DFT-PBE run on LuAP (LuAlO₃) [R3c, no. 161] finished: calculated E_g^dir = 5.181 eV
DFT-HSE06 run on In4Ga4P5As3 [Cm], +1.6% uniaxial strain along [010] finished: calculated E_g^dir = 1.001 eV
r2SCAN+rVV10 run on Bi4Te3SSe2 [Pm], -3% uniaxial strain along [001], other dimensions held finished: calculated E_g^dir = 0.775 eV
RPBE run on ordered Sc₀.₅In₀.₅N [Cm, no. 8], under uniaxial strain of -3.6% in the [100] direction finished: calculated E_g^dir = 1.111 eV
DFT (LDA) run on Sr2ZrSnO6 [P4/mmm] finished: calculated E_g^dir = 2.605 eV
DFT-r2SCAN run on Al4P2AsSb [Pmm2], -1% biaxial strain in the (010) plane finished: calculated E_g^dir = 0.883 eV
PBE0@PBE run on Zn₆S₂SeTe₃ [Cm, no. 8] finished: calculated E_g^dir = 2.782 eV
DFT-HSE06 run on ordered InP₀.₅As₀.₅ [P4̄m2, no. 115], at a pressure of 1 GPa finished: calculated E_g^dir = 1.054 eV
r2SCAN+rVV10 run on Cu₂Nb₄O₁₁ [C2/m, no. 12] finished: calculated E_g^dir = 0.690 eV
PBE+D3(BJ) run on trigonal selenium, (0001) biaxial strain, ε = -1% (remark: doubtful: it relaxed to a cell whose proportions differ from the given one's by over 8%) finished: calculated E_g^dir = 0.403 eV; vs expt.: unstrained Se (P3221): smallest direct gap 1.95 eV (at an unstated temperature)
HSE06@PBE run on ordered Ge₀.₅Si₀.₅O₂ [P2₁, no. 4], under uniaxial strain of +1.5% in the [100] direction finished: calculated E_g^dir = 6.094 eV
r2SCAN0 run on InGa₂As₃ [P3m1, no. 156] finished: calculated E_g^dir = 1.586 eV
PBE0@PBE run on Mg₂ZnO₃ [P3̄m1, no. 164], (0001) biaxial strain, ε = -1% finished: calculated E_g^dir = 4.876 eV
DFT-HSE06 run on AuLiI₂ [R3m, no. 160] finished: calculated E_g^dir = 1.669 eV
r2SCAN+rVV10 run on HfTiO4 [Pmmn] finished: calculated E_g^dir = 2.701 eV
DFT-HSE06 run on CaH₁₂O₆I₂ [P321, no. 150], keeping the CaH₁₂O₆Br₂ lattice finished: calculated E_g^dir = 5.040 eV
DFT-PBEsol run on ScCdInO₄ [R3m, no. 160], at a pressure of 10 GPa finished: calculated E_g^dir = 1.424 eV
HSE06@PBE run on GeSi3 [R3] finished: calculated E_g^dir = 1.358 eV
DFT (LDA) run on Mg₂AsBr [R3̄m, no. 166], (101̄0) in-plane biaxial strain of +1%, no out-of-plane cell relaxation finished: calculated E_g^dir = 0.524 eV
HSE06@PBE run on CSi₇ [I4̄2m, no. 121] finished: calculated E_g^dir = 0.953 eV
PBE+D3 run on Bi₂Te₂Se, two-dimensional (2D) nanosheet, +0.75% in-plane biaxial strain finished: calculated E_g^dir = 1.174 eV
HSE06@PBE run on tetragonal CsAuI3 [I4/mmm] finished: calculated E_g^dir = 1.155 eV; vs expt.: band gap 1.06 eV (powder, optical absorption edge)
DFT-PBEsol run on titanium orthosilicate (TiSiO₄) [P6₃mc, no. 186], keeping the SnSiO₄ lattice finished: calculated E_g^dir = 3.663 eV
r2SCAN+rVV10 run on lanthanum tantalate (LaTaO₄) [P4̄m2, no. 115], at a pressure of 2.5 GPa finished: calculated E_g^dir = 2.846 eV
DFT-PBE run on La4TeS3O4 [Cm], +1% biaxial strain in the (100) plane, other dimensions held finished: calculated E_g^dir = 1.677 eV
GW (G0W0 from PBE) run on ordered Sc₀.₅Al₀.₅N [P4/mmm, no. 123] finished: calculated E_g^dir = 1.618 eV
DFT-PBE run on Ru4Ge3C [R3] (remark: doubtful: the gap is so narrow that the bands may be crossed or inverted) finished: calculated E_g^dir = 0.134 eV
DFT-PBEsol run on Ca₂TiPbO₆ [P4/mmm, no. 123] finished: calculated E_g^dir = 2.032 eV
HSE06@PBE run on Ga4Se3S [P3m1] finished: calculated E_g^dir = 1.675 eV
PBE0@PBE run on ordered GeTe₀.₇₅S₀.₂₅, two-dimensional (2D) nanosheet finished: calculated E_g^dir = 2.028 eV
PW91 run on wurtzite cadmium sulphide finished: calculated E_g^dir = 1.070 eV; vs expt.: band gap 2.4 eV (bulk)
HSE06@PBE run on ordered Sn₀.₅Si₀.₅O₂ [I4₁md, no. 109] finished: calculated E_g^dir = 4.289 eV